{"compound": "Pb2SnS2Te", "space_group": "P3m1", "system": "neutral S interstitial, 36-atom simulation cell", "method": "HSE12s", "computed largest Eg near the Fermi energy [eV]": 0.949, "computed energy gap between occupied and unoccupied states [eV]": 0.949}
{"compound": "CdTiTeO6", "space_group": "P312", "system": "neutral Cu interstitial defect, 27-atom simulation cell", "method": "HSE06", "remark": "doubtful", "computed largest Eg near the Fermi energy [eV]": 0.704}
{"compound": "BaSrAl4O8", "space_group": "P-31m", "system": "neutral Sr interstitial, 42-atom simulation cell", "method": "DD-PBE0", "computed largest Eg near the Fermi energy [eV]": 6.159, "computed energy gap between occupied and unoccupied states [eV]": 1.633}
{"compound": "RbAlS2", "space_group": "Ama2", "method": "HISS", "computed largest Eg near the Fermi energy [eV]": 4.705, "computed energy gap between occupied and unoccupied states [eV]": 4.705}
{"compound": "SrAl4O7", "space_group": "C2/c", "system": "Zr substituting for Al (site 1 of 2), 1 in 8", "method": "DD-r²SCANH", "computed largest Eg near the Fermi energy [eV]": 4.995, "computed energy gap between occupied and unoccupied states [eV]": 2.998, "total spin magnetic moment of the cell [μB]": 1, "measured": "SrAl4O7 (C2/c): optical gap 5.11 eV (powder, doped with 15% Dy3+, combustion synthesis, UV absorption)"}
{"compound": "chalcopyrite MgSiP2", "space_group": "I-42d", "method": "r²SCAN50", "computed largest Eg near the Fermi energy [eV]": 4.096, "computed energy gap between occupied and unoccupied states [eV]": 4.096, "measured": "band gap 2.2 eV"}
{"compound": "Al6P5As", "space_group": "C222", "system": "Ge substitutional on Al (next to 4 P), 2.78% Ge-doped", "method": "PBEsol", "computed largest Eg near the Fermi energy [eV]": 1.326, "computed energy gap between occupied and unoccupied states [eV]": 0.000}
{"compound": "SrCaGe", "space_group": "P4/nmm", "system": "Y substitutional on Ca, 1-in-8 replacement", "method": "r²SCAN", "remark": "doubtful: the moment doesn't fit the electron count, so bands are partly filled on this k-mesh", "computed largest Eg near the Fermi energy [eV]": 0.429, "computed energy gap between occupied and unoccupied states [eV]": 0.000}
{"compound": "Li2CaMgCl6", "space_group": "R3", "system": "Sb substituting for Mg, 1 in 4", "method": "HSE06", "computed largest Eg near the Fermi energy [eV]": 2.146, "computed energy gap between occupied and unoccupied states [eV]": 2.116, "total spin magnetic moment of the cell [μB]": 1, "highest spin moment of any atom [μB]": 0.430}
{"compound": "Cs2SiS3", "space_group": "C2/m", "method": "revPBE0", "computed largest Eg near the Fermi energy [eV]": 4.887, "computed energy gap between occupied and unoccupied states [eV]": 4.887}
{"compound": "Ga3P2As", "space_group": "Pmn21", "system": "Sb substitutional on As, 1-in-4 replacement", "method": "HSE06", "computed largest Eg near the Fermi energy [eV]": 1.647, "computed energy gap between occupied and unoccupied states [eV]": 1.647}
{"compound": "Fr4OCl2", "space_group": "I4/mmm", "method": "r²SCAN", "computed largest Eg near the Fermi energy [eV]": 0.470, "computed energy gap between occupied and unoccupied states [eV]": 0.470}
{"compound": "β-cristobalite SiO2", "space_group": "I-42d", "system": "Nb substitutional on Si, 1-in-16 replacement", "method": "DD-r²SCANH", "remark": "doubtful", "computed largest Eg near the Fermi energy [eV]": 5.747, "measured": "undoped SiO2 (phase not stated): band gap 8.8 eV (approximate value)"}
{"compound": "ordered Ge0.25Si0.75", "space_group": "Pmm2", "system": "neutral Si monovacancy (next to 2 Ge and 2 Si), 32-atom simulation cell", "method": "HSE06", "remark": "doubtful: the moment doesn't fit the electron count, so bands are partly filled on this k-mesh", "computed largest Eg near the Fermi energy [eV]": 0.292, "computed energy gap between occupied and unoccupied states [eV]": 0.000, "total spin magnetic moment of the cell [μB]": 0.999, "highest spin moment of any atom [μB]": 0.198}
{"compound": "3C-SiC", "method": "BLYP", "computed largest Eg near the Fermi energy [eV]": 1.704, "computed energy gap between occupied and unoccupied states [eV]": 1.704, "measured": "band gap 2.3 eV (β (cubic, 3C))"}
{"compound": "Y3BiO6", "space_group": "R-3", "system": "As substitutional on Bi (site 2 of 2), 1-in-4 replacement", "method": "PBEsol", "computed largest Eg near the Fermi energy [eV]": 2.872, "computed energy gap between occupied and unoccupied states [eV]": 2.872}
{"compound": "Sr2LuBiO6", "space_group": "P21/c", "system": "Hf substitutional on Lu, 1-in-4 replacement", "method": "OFR2", "computed largest Eg near the Fermi energy [eV]": 2.071, "computed energy gap between occupied and unoccupied states [eV]": 0.000}
{"compound": "ordered Mg0.125Zn0.875S", "space_group": "P3m1", "method": "mBJ", "computed largest Eg near the Fermi energy [eV]": 3.904, "computed energy gap between occupied and unoccupied states [eV]": 3.904}
{"compound": "Ag2SeO3", "space_group": "P21/c", "system": "Sb substitutional on Se, 1-in-8 replacement", "method": "DD-r²SCANH", "remark": "doubtful", "computed largest Eg near the Fermi energy [eV]": 2.315, "measured": "undoped Ag2SeO3 (P21/c): band gap 3.72 eV (powder, diffuse reflectance)"}
{"compound": "Mg5Zn3O8", "space_group": "P3m1", "system": "Ca substituting for Mg (site 1 of 5), 1 in 15", "method": "HSE06", "computed largest Eg near the Fermi energy [eV]": 3.453, "computed energy gap between occupied and unoccupied states [eV]": 3.453}
{"compound": "LiScPdGe", "space_group": "F-43m", "method": "CAM-B3LYP", "computed largest Eg near the Fermi energy [eV]": 2.781, "computed energy gap between occupied and unoccupied states [eV]": 2.781}
{"compound": "beta-NiC2O4", "system": "neutral O monovacancy (2-fold site), 28-atom simulation cell", "method": "HSE06", "remark": "not the ground state", "computed largest Eg near the Fermi energy [eV]": 3.462, "computed energy gap between occupied and unoccupied states [eV]": 3.462, "total spin magnetic moment of the cell [μB]": 8, "highest spin moment of any atom [μB]": 1.762}
{"compound": "Zn4HfSnO8", "space_group": "P2/m", "method": "HSE06", "computed largest Eg near the Fermi energy [eV]": 3.421, "computed energy gap between occupied and unoccupied states [eV]": 3.421}
{"compound": "YGaF6", "space_group": "Fm-3m", "method": "LDA", "computed largest Eg near the Fermi energy [eV]": 6.467, "computed energy gap between occupied and unoccupied states [eV]": 6.467}